HSE06 run on MnTi2O6 [P4_2/mnm, No. 136] finished: largest site-resolved magnetic moment = 2.59 Bohr magnetons, saturation magnetization = 0.00 T, E(lowest non-FM order) − E(FM) = -4 meV per magnetic atom
r2SCAN run on SrCu3O3 [P6_122, No. 178] finished: net magnetic moment μ = 0.14 Bohr magnetons per atom
r2SCAN run on Ti4MoNi3 [Cmcm] finished: modulus of elasticity in shear = 34.9 GPa, Young's modulus = 98 GPa
HSE06 run on Cs3RbPb2Sn2 [P23] finished: theoretical band-gap energy = 1.17 eV
r²SCAN+rVV10 run on ScIn5S4 [P-3, No. 147] finished: ρ = 4.79 g/cm^3, E_compound − E_competing phases = 57 meV atom⁻¹, crystal binding energy relative to isolated atoms = 3.82 eV/atom, Fermi-level density of states = 0.14 per eV per atom
r²SCAN+U run on anatase HfO2 [I41/amd] finished: theoretical band-gap energy = 5.02 eV; vs experimental value: HfO2 (phase not stated): band gap = 5.8 eV
r²SCAN+U run on Mn3VO4 [Cmmm, No. 65] finished: enthalpy of formation = -2.01 eV/atom
HSE06 run on CdCoS2 [R3m, No. 160] finished: mean atomic volume = 22.4 A^3/atom
r²SCAN+rVV10 run on Cu2GaBS4 [I-42m, No. 121] finished: mean atomic volume = 16.1 A^3/atom
r2SCAN run on CaTiVCoCu [Imma, No. 74] finished: mean atomic volume = 18.2 A^3/atom
r²SCAN+rVV10 run on Co2Zn (01-12) surface [P-3m1, No. 164] finished: surface formation energy = 2.21 J m-2
r²SCAN+rVV10 run on Bi2FeTe5 [P-3m1, No. 164] finished: net magnetic moment μ = 0.00 Bohr magnetons per atom
r²SCAN+rVV10 run on Ag5S3 [P2_1/m, No. 11] finished: ρ = 5.98 g/cm^3, E_compound − E_competing phases = 87 meV atom⁻¹, crystal binding energy relative to isolated atoms = 3.15 eV/atom
r2SCAN run on Sn3Si [P2_1/c, No. 14] finished: enthalpy of formation = 0.07 eV/atom
r2SCAN run on MnInGaAlO6 [P1, No. 1] finished: ρ = 5.32 g/cm^3, E_compound − E_competing phases = 61 meV atom⁻¹, crystal binding energy relative to isolated atoms = 5.18 eV/atom
r²SCAN+rVV10 run on ilmenite TiSnO3 finished: ρ = 4.69 g/cm^3, E_compound − E_competing phases = 27 meV atom⁻¹, crystal binding energy relative to isolated atoms = 5.97 eV/atom
r2SCAN run on Ga2HfO5 [Pbam, No. 55] finished: net magnetic moment μ = 0.00 Bohr magnetons per atom
r2SCAN run on LaCu2 [I41/amd] finished: mean atomic volume = 20.9 A^3/atom; vs experimental value: LaCu2 (P6/mmm): volume = 20.76 Å³/atom (diffraction)
r2SCAN run on Re3OsN [Pmma, No. 51] finished: mean atomic volume = 12.6 A^3/atom
r²SCAN+U run on FeF3 [P4_2/mnm, No. 136] finished: mean atomic volume = 12.8 A^3/atom; vs experimental value: FeF3 (R-3c): volume = 12.98 Å³/atom (diffraction)
r²SCAN+rVV10 run on Pb2TiO6 [P2/c, No. 13] finished: ρ = 8.35 g/cm^3, E_compound − E_competing phases = 48 meV atom⁻¹, crystal binding energy relative to isolated atoms = 4.90 eV/atom
r²SCAN+rVV10 run on Cu2Pd3Te4 [P1] finished: net magnetic moment μ = 0.00 Bohr magnetons per atom
r2SCAN run on Ba3LaRu2O9 [P63/mmc] (remark: the magnetic order is undecided) finished: largest site-resolved magnetic moment = 1.36 Bohr magnetons, saturation magnetization = 0.00 T, E(lowest non-FM order) − E(FM) = -10 meV per magnetic atom; vs experimental value: ordered moment = 1.3 μB (6-layer polytype, for Ru, 1.5 K, neutron powder diffraction)
r2SCAN run on RbLuSb2O7 [Ima2, No. 46] finished: enthalpy of formation = -2.15 eV/atom
PET-MAD, harmonic, on a structure that the potential relaxed and DFT didn't run on MgTa2N4 [P4122] finished: lowest zone-center optical phonon frequency (MLIP, imaginary shown as negative) = 81 1/cm, ω_max(Γ) (MLIP, no LO-TO splitting) = 928 1/cm, phonon ω_min over cell-doubling q (ML potential, < 0 if imaginary) = 65 1/cm, largest imaginary phonon frequency from a machine-learning potential (given as negative, 0 if none) = 0 1/cm, maximum phonon frequency (machine-learning potential) = 935 1/cm, first moment of the normalised phonon DOS from a machine-learned potential = 392 1/cm
r²SCAN+rVV10 run on RhOSe [R-3m, No. 166] finished: enthalpy of formation = -0.49 eV/atom
HSE06 run on ZnBeMo2N4 [P3m1, No. 156] finished: theoretical minimum vertical gap between the valence and conduction bands = 1.61 eV
r²SCAN+rVV10 run on GaHfSbO6 [Pca21] finished: ρ = 7.97 g/cm^3, E_compound − E_competing phases = 15 meV atom⁻¹, crystal binding energy relative to isolated atoms = 5.81 eV/atom
r²SCAN+rVV10 run on Sn4As2Se [P-3m1, No. 164] finished: mean atomic volume = 25.1 A^3/atom
r2SCAN run on RhVO4 [Pnc2] finished: K_0 = 218 GPa
PBEsol run on CrMn3Ga2 [P4mm, No. 99] finished: mean atomic volume = 11.5 A^3/atom
r2SCAN run on MgNb3Fe8 [P3m1, No. 156] (remark: the magnetic order is undecided) finished: largest site-resolved magnetic moment = 2.56 Bohr magnetons, saturation magnetization = 1.13 T, spin polarization ratio at the Fermi energy (absolute value) = 30 %